First-principles data

Experimentally, TmAu (Pm-3m) has a volume of 21.73 Å³/atom (diffraction). We ran BLYP on CsCl-type TmAu (space group Pm-3m) and found that its V/N is 23.5 Å^3/atom.
When ThOTe (P4/nmm) is measured, a = 4.118, c = 7.549 Å (PbFCl type). When thorium oxytelluride (space group P4/nmm, no. 129) is calculated with revPBE (remark: it relaxed far from the starting structure), the lattice constant a is 4.047 Å and the lattice constant c is 12.336 Å.
Experiment gives SnO2 (P42/mnm) a refractive index of 2 (at 589 nm) and a size of the birefringence of 0.1 (cassiterite, single crystal, at 589 nm). We ran HSE06 hybrid DFT on rutile tin dioxide (space group P42/mnm, no. 136) (geometry: r2SCAN) (remark: on the structure from r²SCAN, of the electrons alone, at long wavelengths) and found that its refr. index is 1.98 and its optical birefringence is 0.0937.
When KZn4(BO3)3 (space group P2/c, no. 13) (geometry: r2SCAN) is calculated with DD-RSH-CAM with spin-orbit coupling, the computed direct band gap is 7.36 eV.
In experiments on GdFe2 (Fd-3m), the net moment is 1.31 μB/atom (at 5 K, by SQUID magnetometry, on a polycrystal). We ran optB88-vdW on C15 GdFe2 and found that its net magnetic moment μ is 1.28 Bohr magnetons per atom.
In experiments on Mo3Si (Pm-3n), the formation enthalpy is -27.82 kcal/mol (298 K). When A15 trimolybdenum silicide is calculated with vdW-DF2, the formation energy per atom is -0.11 eV per atom.
Experimentally, Hg2SO4 (P2/c) has a formation enthalpy of -740 kJ/mol (298.15 K, CODATA evaluation of measurements). When mercury(I) sulfate (space group P2/c, no. 13) is calculated with BLYP, the formation energy per atom is -0.80 eV per atom.
As measured, Rb2CuVS4 (Fddd) has a = 5.448, b = 13.31, c = 23.431 Å (X-ray diffraction, on the paper's own axes). We ran PBE+D3 on rubidium copper vanadium sulfide (Rb2CuVS4) (space group Fddd, no. 70) and found that its lattice constant a is 5.394 Å, its cell length b is 13.205 Å and its lattice constant c is 23.121 Å.